Task: estimate the r²SCAN+D4 result for tantalum disulphide in P6<sub>3</sub>mc, #186.
Answer: atomic volume 20.0 Å^3/atom
In experiments on TaS2 (Fmm2), the volume is 35.06 Å³/atom (diffraction).